Calculated properties

Task: estimate the r²SCAN+U result for Cr8O11 (P2).
Answer: atomic volume 10.2 Å3/atom

Q: What does r²SCAN give for TlCu2TaS4 (Ama2)?
A: The atomic volume is 23.5 Å3/atom.
As measured, it has a volume of 23.07 Å³/atom (diffraction).

Q: What does r²SCAN give for Ta3Be2 (P4/mbm)?
A: The atomic volume is 14.1 Å3/atom.

Task: estimate the r²SCAN result for Li2NiH4 (I4/mmm).
Answer: atomic volume 8.3 Å3/atom

Q: What does r²SCAN+rVV10 give for KNaY2Se4 (R-3m)?
A: The atomic volume is 26.8 Å3/atom.

Task: estimate the r²SCAN+U result for MgNi2Cl6 (Fdd2).
Answer: atomic volume 21.1 Å3/atom

Task: estimate the r²SCAN result for CsSn6 (Fm-3).
Answer: atomic volume 49.4 Å3/atom

Q: What does r²SCAN give for LiLaPtIn3 (Cmcm) (no spin)?
A: The atomic volume is 23.8 Å3/atom.

Task: estimate the r²SCAN result for Cs3CuO3 (P-1).
Answer: atomic volume 22.8 Å3/atom

Q: What does r²SCAN give for Chevrel-phase HgMo6Se8?
A: The atomic volume is 21.5 Å3/atom.

Q: What does r²SCAN give for K9Pb (P-1)?
A: The atomic volume is 68.7 Å3/atom.

Q: What does r²SCAN+U give for RbTiF5 (R32)?
A: The atomic volume is 18.5 Å3/atom.

Q: What does r²SCAN give for LaNiGa (P-62m)?
A: The atomic volume is 19.6 Å3/atom.
Experimentally, LaNiGa (P21/c) has a volume of 20.64 Å³/atom (diffraction).

Q: What does r²SCAN give for CaEuOTe (P4/nmm)?
A: The atomic volume is 24.1 Å3/atom.

Q: What does r²SCAN give for Li4WO5 (I4)?
A: The atomic volume is 8.8 Å3/atom.

Task: estimate the GGA-PBE result for CsAcTe2 (R-3m).
Answer: atomic volume 46.9 Å3/atom

Task: estimate the GGA-PBE result for half-Heusler hafnium nickel stannide (F-43m).
Answer: atomic volume 19.1 Å3/atom
As measured, it has a volume of 18.76 Å³/atom (diffraction).

Task: estimate the r²SCAN+rVV10 result for lithium metaborate (P21).
Answer: atomic volume 9.1 Å3/atom
Experiment gives LiBO2 (P21/c) a volume of 9.26 Å³/atom (diffraction).

Q: What does r²SCAN+rVV10 give for BeHF (C2)?
A: The atomic volume is 9.1 Å3/atom.

Q: What does r²SCAN give for K2CuNbS4 (Fddd)?
A: The atomic volume is 26.6 Å3/atom.
In experiments on it, the volume is 26.50 Å³/atom (diffraction).

Task: estimate the r²SCAN result for FeCoSi (Pnma) (no spin).
Answer: atomic volume 10.3 Å3/atom

Task: estimate the r²SCAN+U result for CsFe2O4 (P-1).
Answer: atomic volume 15.5 Å3/atom

Task: estimate the r²SCAN result for VRh3Ge2 (Pmn21).
Answer: atomic volume 14.2 Å3/atom

Q: What does r²SCAN give for diplatinum silicide (Fm-3m)?
A: The atomic volume is 15.4 Å3/atom.
In the lab, Pt2Si (I4/mmm) shows a volume of 15.49 Å³/atom (diffraction).